Computed values

compound	symmetry	system	theory	volume per atom [Å³ per atom]	experiment
NbMoWPt<sub>2</sub>Si<sub>6</sub>	P1	P1 site ordering, fraction of unlike pairs = 100%	r2SCAN meta-GGA	14.5	-
HgMg3S2Te2	R3m	-	GGA-PBEsol	28.0	-
Sr<sub>2</sub>Lu<sub>2</sub>O<sub>5</sub>	P4/mmm	-	GGA-PBEsol	15.7	-
TiS	P-6m2	-	r2SCAN meta-GGA	14.9	TiS (R-3m): volume = 14.86 Å³/atom (diffraction)
Cr8N	P42/mnm	-	PET-OMat-S (machine-learned potential)	11.0	-
C<sub>9</sub>H<sub>6</sub>FeO<sub>8</sub>	P-1	-	PET-MAD-S 1.6+D3(BJ) (machine-learned potential)	11.5	volume = 11.81 Å³/atom (100 K, diffraction)
HfZrSiGe	P2<sub>1</sub>/m	-	GGA-PBEsol	17.5	-
Al4PAsSb2	Cm	-3% uniaxial strain along [001]	GGA-PBEsol	24.9	-